compound, symmetry, case, theory, remark, result, observed
(001) Ti3Cu2O surface, "P4132, no. 213", 5.0 Å thin film, r²SCAN, -, mean distance to the nearest neighbour 2.129 Å; distance between the film's outermost nuclei 4.030 Å; shortest distance between two atoms 1.929 Å, -
Ag6TeO8, "R-3, no. 148", "neutral Ag vacancy, 30 atoms per supercell", HSE06, -, density of states within about 0.4 eV of the Fermi level 0.273 states/eV per atom, -
B20 RuSi, -, "substitutional Os on the Ru site, 1 in every 16 substituted", r²SCAN, -, calculated widest gap near the Fermi level 0.270 eV; calculated gap between filled and empty levels 0.270 eV, undoped RuSi (P213): band gap 0.31 eV (activated resistivity)
NbPtSe2Te2, -, two-dimensional structure, PBEsol, doubtful, work function 4.42 eV, -
(10-10) Zn3SeTe2 surface, "P63mc, no. 186", 7.2 Å thin film, LDA, -, electron affinity 3.81 eV, -
Co2HfSi2, "I4/mmm, no. 139", "substitutional Sb on the Co site, 1 in every 10 substituted", r²SCAN, -, density of states within about 0.4 eV of the Fermi level 0.511 states/eV per atom, -
ZrRhAl2, "P4/mmm, no. 123", "substitutional Sn on the Al site, 1 in every 16 substituted", r2SCAN+SOC, -, density of states within about 0.4 eV of the Fermi level 0.529 states/eV per atom, -
scheelite-type KReO4, -, "neutral K vacancy, 24 atoms per supercell", r²SCAN, -, mean outward shift of the defect site's first shell of neighbours 0.065 Å; largest shift of a host atom 0.235 Å, -
IrAgBi2O8, "P2/m, no. 10", -, r2SCAN+rVV10, -, density of states within about 0.4 eV of the Fermi level 0.432 states/eV per atom, -
Cu3PS4, "P-43m, no. 215", "neutral S antisite on the Cu site, 32 atoms per supercell", AM05, -, density of states within about 0.4 eV of the Fermi level 0.285 states/eV per atom, -
(010) Ca2MnO4 surface, "Pbam, no. 55", 9.2 Å thin film, HSE06, -, electron affinity 2.63 eV, -
CrNi14Ga, "P4/mmm, no. 123", -, r²SCAN, -, density of states within about 0.4 eV of the Fermi level 1.110 states/eV per atom; spin polarisation near the Fermi level -44.15 %; largest spin moment on one atom 2.717 μB, -
Mg3Al2Se6, "R3, no. 146", "substitutional Cu on the Mg site, 1 in every 9 substituted", PBEsol, -, net spin moment of the cell 1 μB; largest spin moment on one atom 0.243 μB, -
Al4Ta2C5, "C2/m, no. 12", "neutral C vacancy (next to 3 Al and 3 Ta), 33 atoms per supercell", mBEEF, -, density of states within about 0.4 eV of the Fermi level 0.135 states/eV per atom, -
Ta5Nb2Ni6, R-3m, "(10-11) surface, 8.3 Å film", HISS, doubtful: it includes the strain energy of another functional's geometry, surface energy 2.97 J/m², -
(100) CaPd2In7 surface, "I4/mmm, no. 139", 4.6 Å thin film, r²SCAN, -, density of states within about 0.2 eV of the Fermi level 0.668 states/eV per atom, -
K2LiGaF6, "Fm-3m, no. 225", "substitutional Ge on the Ga site, 1 in every 4 substituted", TASK, -, net spin moment of the cell 0.998 μB; largest spin moment on one atom 0.509 μB, -
HfTi3C2N2, P4/mmm, "neutral C-on-N antisite (next to 6 Ti), 32-atom cell, from the pure elements", vdW-DF3-opt2, doubtful: it includes the strain energy of another functional's geometry, defect formation energy 1.80 eV, -
Zr3US4Se4, "Pm, no. 6", -, PBEsol, -, density 6.946 g/cm³; mean distance to the nearest neighbour 2.709 Å; lattice constant a 7.106 Å; lattice constant b 3.858 Å; lattice constant c 8.335 Å; β of the conventional cell 90.32 °, -
LaRhPdIn2, "P4/nmm, no. 129", -, vdW-DF3-opt1, doubtful: it includes the strain energy of another functional's geometry, energy of formation -0.61 eV per atom, -
Tb3Y2Ru2O12, "C2/m, no. 12", -, PBEsol, -, net moment 1.03 μB per atom, -
Sb4SeTe5, "Imm2, no. 44", -, TASK, "doubtful: the cells may differ in a second way, such as a distortion that only some of them made, so their differences needn't come from the stated change", density of states within about 0.4 eV of the Fermi level 0.524 states/eV per atom, -
Fr2CdTe2, "Ibam, no. 72", "substitutional Cu on the Cd site, 1 in every 6 substituted", HSE06, -, calculated widest gap near the Fermi level 1.384 eV; calculated gap between filled and empty levels 0.730 eV; net spin moment of the cell 1 μB; largest spin moment on one atom 0.286 μB, -
Al5P2AsSb2, Imm2, "neutral As-on-P antisite, 70-atom cell", B3PW91, -, calculated widest gap near the Fermi level 1.828 eV; calculated gap between filled and empty levels 1.828 eV, -
Hf4O, "Pm-3m, no. 221", "substitutional Zr on the Hf site (14-fold site), 1 in every 32 substituted", optB88-vdW, -, density of states within about 0.4 eV of the Fermi level 0.754 states/eV per atom, -
(100) Rb5Cl4I surface, "C2/m, no. 12", 6.8 Å thin film, r²SCAN, -, surface energy 0.33 J/m², -
(010) Au3Sb2 surface, "Pbam, no. 55", 12.6 Å thin film, HISS+SOC, -, work function 4.75 eV, -
HgI2Cl, "P1, no. 1", "substitutional Se on the I site (site 3 of 4), 1 in every 16 substituted", LDA, -, net spin moment of the cell 1 μB; largest spin moment on one atom 0.583 μB, -
Ta2Al, "I41/amd, no. 141", "substitutional Ti on the Ta site (next to 6 Al and 6 Ta), 1 in every 16 substituted", TM, -, density of states within about 0.4 eV of the Fermi level 0.542 states/eV per atom, -
SmNbO4, "C2/c, no. 15", -, HSE06, -, net moment 0.83 μB per atom, -
Cd5S3SeTe, Imm2, "(100) surface, 8.5 Å film", PBEsol, -, ionization potential 5.34 eV, -
IrAl3, Cmcm, "(001) surface, 12.7 Å film", r2SCAN+rVV10, -, density of states within about 0.2 eV of the Fermi level 0.360 states/eV per atom, -